DFT results

tetragonal ordered Ba0.5Sr0.5ZrO3 in P4/mmm, no. 123 | GGA-PBE | volume per atom: 14.9 Å^3/atom
tetragonal indium metal (In) in I4/mmm, no. 139 | GGA-PBE | volume per atom: 27.7 Å^3/atom; vs experimental value: volume 26.14 Å³/atom (diffraction)
HfNbC2 in P4/mmm | r²SCAN | formation energy from the elements: -0.92 eV atom⁻¹
Cu2CoSiS4 in I-42m, -0.8% biaxial strain in the (001) plane | SevenNet-0 (machine-learned potential) | volume per atom: 17.5 Å^3/atom; vs experimental value: unstrained Cu2CoSiS4 (I-42m): volume 17.87 Å³/atom (diffraction)